DFT results

Crystal & Symmetry & Functional & Remark & Volume [Å³/atom] & measured \\
\hline
Cd3ZnSe4 & Cm & DFT (PBEsol) & - & 26.7 & - \\
monoclinic ZnHgB$_{4}$C$_{2}$Si$_{2}$ & No. 6 & DFT-LDA & - & 12.6 & - \\
HfTeHF & Pmmm & DFT (PBEsol) & - & 21.8 & - \\
rhombohedral GeHfCl$_{6}$ & No. 166 & rev-vdW-DF2 & - & 34.6 & - \\
In2GaAs2Sb & Imm2 & PET-MAD-S 1.6+D3(BJ) (machine-learned potential) & - & 28.1 & - \\
In4GaP4As & Cm & PET-OMat-S+D3(BJ) (machine-learned potential) & - & 24.9 & - \\
tetragonal MgZnSnSiN$_{4}$ & No. 82 & DFT (PBE) & - & 12.3 & - \\
monoclinic Ca$_{2}$Mn$_{3}$O$_{8}$ & No. 12 & DFT (PBEsol) & not the ground state & 11.3 & volume = 11.53 Å³/atom (diffraction) \\
orthorhombic HfSnS$_{4}$ & No. 74 & DFT-LDA & - & 22.2 & - \\
polar orthorhombic HfO$_{2}$ & No. 29 & MACE-MPA-0 (machine-learned potential) & - & 11.2 & HfO2 (P21/c): volume = 11.53 Å³/atom (diffraction) \\
cubic Ag$_{3}$NO$_{4}$ & No. 218 & DFT (PBE) & - & 13.0 & - \\
tetragonal K$_{2}$ICl & No. 123 & PET-OMat-S (machine-learned potential) & - & 40.3 & - \\
tetragonal SnSi$_{5}$C$_{2}$ & No. 111 & DFT (PBEsol) & - & 15.6 & - \\
tetragonal Cs$_{2}$HI & No. 127 & PET-MAD-S 1.6+D3(BJ) (machine-learned potential) & - & 41.5 & - \\
monoclinic MoP$_{2}$ & No. 12 & SevenNet-l3i5 (machine-learned potential) & - & 14.9 & - \\
cubic TlAg & No. 221 & MACE-MPA-0 (machine-learned potential) & - & 23.8 & - \\
monoclinic PdTeSe & No. 12 & SevenNet-l3i5 (machine-learned potential) & - & 22.9 & - \\
hexagonal Ti$_{6}$BSi$_{2}$ & No. 189 & MACE-MPA-0 (machine-learned potential) & - & 14.6 & volume = 14.86 Å³/atom (diffraction) \\
rhombohedral TaW$_{3}$ & No. 166 & EAM (force field) & - & 16.3 & - \\
ZrNbSn4S6Se6 & P3m1 & PBE+D3(BJ) & - & 22.8 & - \\
monoclinic PtLiAgH$_{2}$ & No. 15 & PET-OMat-S (machine-learned potential) & - & 11.3 & - \\
rhombohedral Pb$_{2}$SeTe & No. 166 & PET-OMat-S (machine-learned potential) & - & 32.6 & - \\
monoclinic Na$_{4}$SiGeS$_{5}$O & No. 8 & SevenNet-l3i5 (machine-learned potential) & - & 23.4 & - \\
rhombohedral NaLiTaNbO$_{6}$ & No. 146 & SevenNet-0 (machine-learned potential) & - & 12.5 & - \\
ilmenite CdTiO3 & R-3 & SevenNet-0 (machine-learned potential) & - & 12.3 & volume = 11.85 Å³/atom (diffraction) \\
InGaNSb & R3m & DFT (PBEsol) & - & 21.4 & - \\
sulvanite-type Cu$_{3}$NbS$_{4}$ & - & DFT (PBE) & - & 21.3 & volume = 20.80 Å³/atom (294 K, diffraction) \\
orthorhombic TiSiO$_{4}$ & No. 65 & MACE-MPA-0 (machine-learned potential) & - & 9.3 & - \\
trigonal Mg$_{2}$CdAg$_{3}$ & No. 164 & DFT (PBE) & - & 18.8 & - \\
trigonal K$_{3}$NaTeSO$_{8}$ & No. 156 & MACE-MPA-0 (machine-learned potential) & - & 17.3 & - \\
tetragonal GeSiO$_{4}$ & No. 82 & DFT (r2SCAN) & - & 15.3 & - \\
rhombohedral Ga$_{2}$Al$_{2}$SbAs$_{3}$ & No. 160 & PET-OMat-S (machine-learned potential) & - & 25.1 & - \\